First-principles data

DFT-HSE06 run on AgBiI4 [Imma] finished: calculated E_gap = 1.85 eV; vs experimental value: AgBiI4 (rudorffite, hexagonal setting, R-3m): band gap = 1.72 eV (powder, UV-vis diffuse reflectance)
DFT-HSE06 run on AgCuIn2S4 [I-4] finished: E_f = -0.59 eV per atom
DFT-r2SCAN run on tetragonal AgBa2TeO6 [I4/m] finished: mean atomic volume = 14.8 Å³ per atom
PBEsol+DMFT at 600 K, paramagnetic run on rhombohedral Mn6LaSiO12 [R-3], double counting: following, kelvin: 600 finished: DMFT spectral gap in the paramagnetic state = 0.0 eV, largest long-lived local moment of the paramagnet along a single axis from dynamical mean-field theory = 4.2 μ_B, max. local √⟨m_z²⟩ (DMFT) = 4.26 μ_B
DFT-r2SCAN run on orthorhombic Pd4CoSr [Cmmm] (remark: the magnetic order is undecided) finished: largest atomic magnetic moment = 2.31 μ_B, saturation magnetic polarisation Js = 0.31 T, magnitude of the spin polarization at the Fermi level = 55 %, FM stabilisation energy against the most favourable competing order = 2 meV per magnetic atom
r2SCAN+U run on cubic CrMnSr2O6 [Fm-3m] finished: magnetization M = 0.10 Bohr magnetons per atom
DFT-HSE06 run on β-barium borate finished: calculated direct gap Eg^dir = 6.60 eV, density = 3.77 g/cm^3, E_compound − E_competing phases = -15 meV per atom; vs experimental value: density = 3.849 g/cm³ (β)
DFT-HSE06 run on HoAgSe2 [P21/c] (remark: 4f levels left out) finished: calculated E_gap = 1.59 eV